| Formula | Space group | Case | expt. | Functional | Average volume per atom [Å3/atom] |
|---|---|---|---|---|---|
| rutile titanium dioxide | - | (001)-plane biaxial strain: +1.5% | unstrained TiO2 (P42/mnm): volume = 10.41 Å³/atom (diffraction) | LDA | 10.2 |
| Y3GeN3O2 | Fmm2 | (001)-plane biaxial strain: +0.75% | - | PBEsol | 12.5 |
| RbAgBr2 | P-3m1 | - | - | SevenNet-l3i5 (machine-learned potential) | 32.8 |
| half-Heusler TaFeSb | - | - | - | PBE | 17.6 |
| Sc2Cr17C2 | C2/m | - | - | PBE | 12.4 |
| hafnium silicon selenide | P4/nmm | - | volume = 18.27 Å³/atom (diffraction) | r2SCAN | 18.1 |
| CoCu | Pmm2 | - | - | PBEsol | 10.8 |
| Na2Ti3VO9 | C2/m | - | - | PBE+U | 12.6 |
| SnGe2TiO8 | Cmm2 | - | - | rigid-ion Morse (force field) | 10.3 |
| TaSi5C5Sn | Cm | - | - | PBE | 13.1 |
| perovskite barium stannate | - | - | volume = 13.87 Å³/atom (diffraction) | PBEsol | 14.1 |
| Pb4S3Se | R-3m | -3% biaxial strain in the (0001) plane | - | MACE-MPA-0 (machine-learned potential) | 27.2 |
| ordered ZnS0.5Se0.5 | R3m | - | - | PBE | 22.0 |
| ScAlB2N4 | R3m | - | - | PBEsol | 8.9 |
| Ge2As2O5 | P-3m1 | - | - | vdW-DF | 14.3 |
| Fe5Co4Ni | P4/mmm | - | - | EAM (force field) | 11.4 |